Simulation summary

## monoclinic TlMgF$_{5}$ (C2/c)
HSE06 hybrid DFT results
calculated bandgap: 5.2 eV

## KNaReH9 (Pnma)
r2SCAN meta-GGA results
m$_{e}$* along b: 1.6 m₀
electron m* (∥ c): 5.2 m₀
m$_{e}$* along a: 6.0 m₀

## ZnO (R3m)
HSE06 hybrid DFT results
calculated minimum direct band gap: 2.46 eV
calculated band gap with SOC: 2.43 eV
measured: ZnO (P63mc): band gap = 3.25 eV, band gap = 3.2 eV (300 K)

## orthorhombic Y$_{2}$Mg$_{5}$ (Ibam)
r2SCAN meta-GGA results
unscreened intraband plasma energy: 3.27 eV
lowest principal unscreened plasma frequency: 3.01 eV
energy of the lowest plasmon mode: 11.19 eV
LSPR quality factor −ε′/ε″ (λ = 633 nm): 0.91
solar absorptance at zero transmittance: 31 %
luminous transmittance of a 10 nm thick film: 38 %

## tetragonal NbRu$_{4}$Sn$_{3}$ (I4/mmm)
r2SCAN meta-GGA results
density of electronic states at ε$_{F}$: 0.32 per eV per atom

## Li2MgGeO4 (Pmn21)
r2SCAN meta-GGA results
m$_{e}$* along a: 0.43 m₀
electron m* (∥ c): 0.46 m₀
m$_{e}$* along b: 0.48 m₀

## CsTlSeO4 (I-4)
r2SCAN+rVV10 results
Se-site V$_{zz}$: 0.51 ×10²¹ V/m²
EFG asymmetry (Se): 0.00
O-site V$_{zz}$: 16.9 ×10²¹ V/m²
EFG asymmetry (O): 0.00
unsigned quadrupole coupling constant (QCC) of O: 10.5 MHz
highest-frequency O NQR line: 3.14 MHz

## tetragonal V$_{4}$CoIr$_{4}$ (I4/mmm)
r2SCAN meta-GGA results
volume: 13 Å3/atom

## tetragonal NbNi$_{9}$Sn$_{2}$ (P4/mmm)
r2SCAN meta-GGA results
⟨q$_{Bader}$⟩(Nb): 1.29 e
⟨q$_{Bader}$⟩(Ni): -0.26 e
⟨q$_{Bader}$⟩(Sn): 0.54 e

## CaEu2AsBr3 (P4/mmm)
r2SCAN+rVV10 results
unsigned quadrupole coupling constant (QCC) of Eu: 382 MHz
highest-frequency Eu NQR line: 114 MHz
As-site V$_{zz}$: 3.81 ×10²¹ V/m²
EFG asymmetry (As): 0.00
unsigned quadrupole coupling constant (QCC) of As: 28.7 MHz
highest-frequency As NQR line: 14.3 MHz

## orthorhombic NiRhO$_{4}$ (Cmmm)
r2SCAN+U results
magnetic moment per atom: 0.0 μB per atom

## orthorhombic Ba$_{2}$TaO$_{3}$N (Cmcm)
r2SCAN + spin-orbit coupling results
SOC-induced valence-band spin splitting: 0.00 meV
linear spin-splitting coefficient for holes: 0.00 eV Å
magnitude of the conduction-band spin splitting: 0.00 meV
conduction-band spin-splitting coefficient α: 0.00 eV Å

## KPb2P5O15 (Pc)
r2SCAN shifted to the HSE06 gap results
energy at which direct absorption first reaches 1 per micrometre: 6.02 eV
calculated blueshift of the absorption onset from the bandgap: 0.24 eV
energy at which direct absorption first reaches 10 per micrometre: 6.37 eV
direct optical absorption coefficient α at λ = 589 nm: 0.00 per μm
ideal solar cell efficiency η (thickness L = 0.5 μm, direct absorption): 0.0 %

## monoclinic TlBe$_{2}$F$_{5}$ (C2/c)
r2SCAN meta-GGA results
volume: 14 Å3/atom
measured: TlBe2F5 (P2/c): volume = 14.79 Å³/atom (diffraction)

## cubic Mg$_{2}$Zn$_{11}$ (Pm-3)
r2SCAN meta-GGA results
CIE L*: 90
color coordinate a*: -1
CIELAB yellow-blue coordinate b*: -3
chroma C*: 3

## Zr2Rh (Pnma)
r2SCAN meta-GGA results
Zr 4d PDOS per atom integrated over occupied states: 3.0
zirconium 4d band centre (filled states only, Fermi level at zero): -2.10 eV
Rh 4d PDOS per atom integrated over occupied states: 8.2
rhodium 4d band centre (filled states only, Fermi level at zero): -3.22 eV

## monoclinic Ba$_{2}$NiMnClF$_{7}$ (P2$_{1}$/m)
HSE06 hybrid DFT results
maximum magnitude of the atomic-sphere moment μ(Mn): 4.19 Bohr magnetons
maximum magnitude of the atomic-sphere moment μ(Ni): 1.73 Bohr magnetons

## cubic MgAgAuIn (F-43m)
r2SCAN meta-GGA results
density of states at the Fermi level with spin-orbit coupling: 0.22 per eV per atom

## Sc3CuSi3 (C2/m)
r2SCAN meta-GGA results
shear modulus: 76.9 GPa
Young's modulus of elasticity: 188 GPa
Poisson's ratio: 0.22
ρ$_{calc}$: 3.95 g cm⁻³
bulk modulus of elasticity: 112 GPa
universal anisotropy index A^U: 0.08

## tetragonal MnRu$_{4}$Al$_{3}$ (P4/mmm)
r2SCAN meta-GGA results
logarithmic volume derivative of the magnetic moment: 1.65
bulk modulus of elasticity: 221 GPa

## orthorhombic Y$_{2}$IrAgGa$_{4}$ (Amm2)
r2SCAN meta-GGA results
ΔH$_{f}$: -0.7 eV per atom

## Chevrel phase CdMo$_{6}$Se$_{8}$
r2SCAN meta-GGA results
plasma energy: 1.29 eV
square root of the mean-square Fermi velocity: 1.48 ×10⁵ m/s
interconnect figure of merit ρλ: 47.7 ×10⁻¹⁶ Ω m²
min. plasma freq.: 1.28 eV
ω$_{p}$,max: 1.30 eV
product of resistivity and electron mean free path along the most favourable axis: 43.7 ×10⁻¹⁶ Ω m²

## orthorhombic CsSmCdTe$_{3}$ (Cmcm)
r2SCAN+rVV10 results
Cs 5p PDOS per atom integrated over occupied states: 6.0
band center ε_5p − E$_{VBM}$ of occupied Cs states: -8.45 eV
Sm 5d PDOS per atom integrated over occupied states: 1.9
Cd 4d PDOS per atom integrated over occupied states: 10
band center ε_4d − E$_{VBM}$ of occupied Cd states: -8.50 eV
Te 5s PDOS per atom integrated over occupied states: 1.8

## tetragonal Ba$_{2}$Pd$_{4}$CuGe$_{3}$ (P-4m2)
r2SCAN meta-GGA results
mean Bader atomic volume of barium: 24.4 Å³
mean Bader atomic volume of palladium: 21.4 Å³
mean Bader atomic volume of copper: 15.4 Å³
mean Bader atomic volume of germanium: 19.2 Å³